Calculated properties

| Formula | Symmetry | Functional | Cell volume per atom [Å^3/atom] | experiment |
|---|---|---|---|---|
| Ti3AuO | Pm-3m | r2SCAN meta-GGA | 14.0 | - |
| orthorhombic Li2Hf3ON4 | Immm, No. 71 | r2SCAN meta-GGA | 11.0 | - |
| triclinic BaGa2SiS6 | P1, No. 1 | r2SCAN+rVV10 | 22.7 | - |
| monoclinic Ba2Sr4N3H3 | C2/m, No. 12 | r2SCAN+rVV10 | 20.7 | - |
| triclinic potassium thallium tungsten oxide (KTlWO4) | P-1, No. 2 | r2SCAN meta-GGA | 19.1 | - |
| monoclinic calcium lead bromide (CaPbBr4) | P2_1/c, No. 14 | rev-vdW-DF2 | 34.5 | - |
| NiAs-type CoSb | - | GGA-PBEsol | 16.2 | volume = 17.03 Å³/atom (diffraction) |
| monoclinic MoO3·H2O | P2_1, No. 4 | r2SCAN meta-GGA | 10.4 | - |
| hexagonal LaPdIn intermetallic | P-62m, No. 189 | r2SCAN meta-GGA | 24.2 | - |
| Pb(BF4)2 | P-4 | r2SCAN+rVV10 | 12.7 | - |
| monoclinic K2CdP2O7 | C2/c, No. 15 | r2SCAN meta-GGA | 13.9 | volume = 13.78 Å³/atom (diffraction) |
| KAlTe2 | C2/c | r2SCAN meta-GGA | 36.1 | - |